Within PBEsol, Cu3PAs [Pmm2] is found to have a lattice constant a of 3.743 angstrom, a b-axis lattice constant of 3.851 angstrom, a c-axis lattice parameter of 5.468 angstrom, a mass density of 6.247 g/cm^3 and a mean NN distance of 2.299 angstrom.
LuScO<sub>3</sub> [P3m1] was studied in PBEsol, where its lattice constant a equals 3.468 angstrom, its c-axis lattice parameter equals 5.642 angstrom, its mass density equals 7.569 g/cm^3 and its mean NN distance equals 2.146 angstrom.
A sheet of WMoSe<sub>3</sub>Te (uniaxial strain of +1.5% in the sheet plane, transverse to the shortest primitive vector) was studied in PBE, where its lattice constant a equals 3.363 angstrom, its b-axis lattice constant equals 5.926 angstrom, its mean NN distance equals 2.578 angstrom, its z<sub>max</sub> − z<sub>min</sub> of the atomic positions equals 3.542 angstrom, its min. Te–1NN distance equals 2.715 angstrom and its longest Te–X distance (X = first-shell neighbor) equals 2.737 angstrom.
MoRu [P-6m2] was studied in PBEsol, where its lattice constant a equals 2.740 angstrom, its c-axis lattice parameter equals 4.402 angstrom, its mass density equals 11.43 g/cm^3, its mean NN distance equals 2.710 angstrom, its min. Mo–1NN distance equals 2.710 angstrom and its longest Mo–X distance (X = first-shell neighbor) equals 2.740 angstrom.
Within rev-vdW-DF2, TaMoSe<sub>4</sub> [P-6m2] (+1.2% biaxial strain parallel to (0001)) is found to have a lattice constant a of 3.418 angstrom, a c-axis lattice parameter of 12.87 angstrom, a mass density of 7.558 g/cm^3, a mean NN distance of 2.582 angstrom, a min. Se–1NN distance of 2.564 angstrom and a longest Se–X distance (X = first-shell neighbor) of 2.600 angstrom.
Al<sub>6</sub>N<sub>5</sub>P [Cm] was studied in r2SCAN, where its lattice constant a equals 11.90 angstrom, its b-axis lattice constant equals 3.217 angstrom, its c-axis lattice parameter equals 7.631 angstrom, its mass density equals 3.091 g/cm^3, its mean NN distance equals 1.926 angstrom and its lattice parameter β (conventional cell) equals 104.7 degrees.
Within PBE, YScGaN<sub>3</sub> [P3m1] is found to have a lattice constant a of 3.268 angstrom, a c-axis lattice parameter of 7.777 angstrom, a mass density of 5.670 g/cm^3 and a mean NN distance of 2.265 angstrom.
Within PBE, Nd<sub>3</sub>Mn<sub>20</sub>Ge<sub>6</sub> [Fm-3m] is found to have a lattice constant a of 12.00 angstrom.
ZrTiV<sub>2</sub>Co<sub>4</sub>Si<sub>4</sub> [Pm] (-1% biaxial strain parallel to (001)) was studied in PBE, where its lattice constant a equals 6.074 angstrom, its b-axis lattice constant equals 3.623 angstrom, its c-axis lattice parameter equals 7.000 angstrom, its mass density equals 6.350 g/cm^3, its mean NN distance equals 2.362 angstrom and its min. Si–1NN distance equals 2.234 angstrom.
Within PBE+D3(BJ), Hf<sub>2</sub>S<sub>2</sub>SeTe [Pm] (-0.5% uniaxial strain parallel to [010]) is found to have a lattice constant a of 6.251 angstrom, a b-axis lattice constant of 3.555 angstrom, a c-axis lattice parameter of 12.98 angstrom, a mass density of 7.227 g/cm^3, a mean NN distance of 2.594 angstrom and a min. Te–1NN distance of 2.836 angstrom.
Within PBE, CrMnB<sub>8</sub> [C2/m] (+1.2% uniaxial strain parallel to [100]) is found to have a lattice constant a of 7.263 angstrom, a b-axis lattice constant of 2.893 angstrom, a c-axis lattice parameter of 7.145 angstrom, a mass density of 4.323 g/cm^3, a mean NN distance of 1.796 angstrom and a min. B–1NN distance of 1.723 angstrom.
Within PBE, Hf<sub>3</sub>ZrO<sub>8</sub> [I-42m] (-1% biaxial strain parallel to (001)) is found to have a lattice constant a of 5.037 angstrom, a c-axis lattice parameter of 10.53 angstrom, a mass density of 9.382 g/cm^3, a mean NN distance of 2.054 angstrom, a min. O–1NN distance of 2.051 angstrom and a longest O–X distance (X = first-shell neighbor) of 2.070 angstrom.
Within rev-vdW-DF2, GeSb<sub>2</sub>S<sub>2</sub>Te<sub>2</sub> [R3m] (+2% biaxial strain parallel to (0001)) is found to have a lattice constant a of 4.156 angstrom, a c-axis lattice parameter of 38.57 angstrom, a mass density of 5.487 g/cm^3, a mean NN distance of 2.853 angstrom, a min. Te–1NN distance of 2.974 angstrom and a longest Te–X distance (X = first-shell neighbor) of 3.292 angstrom.
Within PBEsol, CoZnTe<sub>2</sub> [P-3m1] is found to have a lattice constant a of 4.202 angstrom, a c-axis lattice parameter of 5.135 angstrom, a mass density of 8.024 g/cm^3, a mean NN distance of 2.618 angstrom, a min. Te–1NN distance of 2.667 angstrom and a longest Te–X distance (X = first-shell neighbor) of 2.831 angstrom.
Within PBE+U, Na<sub>2</sub>FeF<sub>5</sub> [C2/c] is found to have a lattice constant a of 11.66 angstrom, a b-axis lattice constant of 5.509 angstrom, a c-axis lattice parameter of 7.558 angstrom and a lattice parameter β (conventional cell) of 112.8 degrees.
Mg<sub>3</sub>ZnS<sub>4</sub> [C2/m] (-1.2% biaxial strain parallel to (010)) was studied in r2SCAN, where its lattice constant a equals 11.95 angstrom, its b-axis lattice constant equals 3.676 angstrom, its c-axis lattice parameter equals 6.251 angstrom, its mass density equals 3.272 g/cm^3, its mean NN distance equals 2.543 angstrom and its min. Zn–1NN distance equals 2.533 angstrom.
Within PBE, chalcopyrite MgSiN<sub>2</sub> [I-42d] is found to have a lattice constant a of 4.623 angstrom, a c-axis lattice parameter of 8.078 angstrom, a mass density of 3.093 g/cm^3 and a mean NN distance of 1.849 angstrom. When MgSiN2 (Pna21) is measured, the density is 3140 kg/m³ (ceramic, 300 K).
MnZn [Pm-3m] was studied in PBEsol, where its lattice constant a equals 2.936 angstrom, its mass density equals 7.893 g/cm^3 and its mean NN distance equals 2.543 angstrom. Measurements on it find a = 3.07 Å (diffraction).
Cs<sub>3</sub>CoBr<sub>5</sub> [I4/mcm] (+2% biaxial strain parallel to (001)) was studied in PBE, where its lattice constant a equals 10.09 angstrom, its c-axis lattice parameter equals 15.00 angstrom, its mass density equals 3.727 g/cm^3, its mean NN distance equals 2.982 angstrom, its min. Co–1NN distance equals 2.401 angstrom and its longest Co–X distance (X = first-shell neighbor) equals 2.401 angstrom. Measurements on unstrained Cs3CoBr5 (tetragonal, Cs3CoCl5 type, I4/mcm) find a = 9.619, c = 15.163 Å.
Within r2SCAN, CuGaW<sub>2</sub>O<sub>8</sub> [C2/c] (+2% biaxial strain parallel to (100)) is found to have a lattice constant a of 9.050 angstrom, a b-axis lattice constant of 11.60 angstrom, a c-axis lattice parameter of 5.034 angstrom, a mass density of 7.907 g/cm^3, a mean NN distance of 1.890 angstrom and a min. W–1NN distance of 1.811 angstrom.
Within r2SCAN, Cd<sub>4</sub>Hg<sub>2</sub>SSe<sub>5</sub> [P3m1] (-1% uniaxial strain parallel to [0001]) is found to have a lattice constant a of 4.340 angstrom, a c-axis lattice parameter of 20.96 angstrom, a mass density of 6.205 g/cm^3, a mean NN distance of 2.632 angstrom, a min. Hg–1NN distance of 2.610 angstrom and a longest Hg–X distance (X = first-shell neighbor) of 2.683 angstrom.
CuGaO2 [P3m1] was studied in PBEsol, where its lattice constant a equals 3.184 angstrom, its c-axis lattice parameter equals 5.416 angstrom, its mass density equals 5.770 g/cm^3 and its mean NN distance equals 1.899 angstrom. Measurements on CuGaO2 (R-3m) find a density of 6.034 g/cm³ (X-ray).
YScAl<sub>2</sub>N<sub>4</sub> [Pmm2] (-3% biaxial strain parallel to (001)) was studied in PBE, where its lattice constant a equals 2.987 angstrom, its b-axis lattice constant equals 4.454 angstrom, its c-axis lattice parameter equals 6.280 angstrom, its mass density equals 4.847 g/cm^3, its mean NN distance equals 2.082 angstrom and its min. N–1NN distance equals 2.002 angstrom.
Within r2SCAN+D3(BJ), W<sub>2</sub>SSe<sub>2</sub>Te [P3m1] is found to have a lattice constant a of 3.319 angstrom, a c-axis lattice parameter of 13.16 angstrom, a mass density of 9.069 g/cm^3 and a mean NN distance of 2.526 angstrom.
Within rev-vdW-DF2, AsF5 [I4/m] (+1% biaxial strain in the (001) plane) (remark: doubtful) is found to have a lattice constant a of 6.508 angstrom, a mean NN distance of 1.775 angstrom and a min. F–1NN distance of 1.743 angstrom.
La<sub>2</sub>AlGaO<sub>6</sub> [R-3] (P = 10 GPa) was studied in PBE, where its lattice constant a equals 5.411 angstrom, its c-axis lattice parameter equals 13.10 angstrom, its mass density equals 7.060 g/cm^3, its mean NN distance equals 2.003 angstrom, its min. Ga–1NN distance equals 1.964 angstrom and its longest Ga–X distance (X = first-shell neighbor) equals 1.964 angstrom.
Within PBEsol, Fe<sub>5</sub>CoNi<sub>2</sub>B<sub>8</sub> [Pm] (-2% uniaxial strain parallel to [100]) is found to have a lattice constant a of 5.132 angstrom, a b-axis lattice constant of 3.027 angstrom, a c-axis lattice parameter of 7.874 angstrom, a mass density of 7.357 g/cm^3, a mean NN distance of 1.952 angstrom and a min. Co–1NN distance of 2.080 angstrom.
Within PBEsol, Zr<sub>2</sub>MoN<sub>3</sub> [P-3m1] (-2.4% uniaxial strain parallel to [0001]) is found to have a lattice constant a of 3.209 angstrom, a c-axis lattice parameter of 7.389 angstrom, a mass density of 8.074 g/cm^3, a mean NN distance of 2.211 angstrom, a min. Zr–1NN distance of 2.216 angstrom and a longest Zr–X distance (X = first-shell neighbor) of 2.274 angstrom.
Within PBEsol, FeCo<sub>2</sub> [C2/m] (+1.5% biaxial strain parallel to (001)) is found to have a lattice constant a of 8.274 angstrom, a b-axis lattice constant of 2.501 angstrom, a c-axis lattice parameter of 6.948 angstrom, a mass density of 8.888 g/cm^3, a mean NN distance of 2.432 angstrom and a min. Fe–1NN distance of 2.469 angstrom.
Within r2SCAN, B2 IrAl [Pm-3m] (P = 3 GPa) is found to have a lattice constant a of 2.982 angstrom, a mass density of 13.72 g/cm^3, a mean NN distance of 2.583 angstrom, a min. Al–1NN distance of 2.583 angstrom, a longest Al–X distance (X = first-shell neighbor) of 2.583 angstrom and a ΔV/V<sub>0</sub> of -1.143 %. As measured, IrAl (Pm-3m) at ambient pressure has a = 2.988 Å (polycrystal, X-ray diffraction). As measured, IrAl (Pm-3m) at ambient pressure has a density of 13.709 g/cm³ (X-ray).
Within PBEsol, Nb<sub>3</sub>VSe<sub>6</sub> [P6<sub>3</sub>22] (+1.5% uniaxial strain parallel to [1-100]) is found to have a lattice constant a of 6.025 angstrom, a c-axis lattice parameter of 12.52 angstrom, a mass density of 6.842 g/cm^3, a mean NN distance of 2.527 angstrom, a min. Se–1NN distance of 2.500 angstrom and a longest Se–X distance (X = first-shell neighbor) of 2.614 angstrom.
MgI2 [R-3m] (-1.6% biaxial strain in the (0001) plane) was studied in PBE+D3(BJ), where its lattice constant a equals 4.058 angstrom, its c-axis lattice parameter equals 20.72 angstrom, its mass density equals 4.688 g/cm^3, its mean NN distance equals 2.895 angstrom, its min. I–1NN distance equals 2.895 angstrom and its longest I–X distance (X = first-shell neighbor) equals 2.895 angstrom. Experimentally, unstrained MgI2 (hexagonal, P-3m1) has a density of 4.43 g/cm³.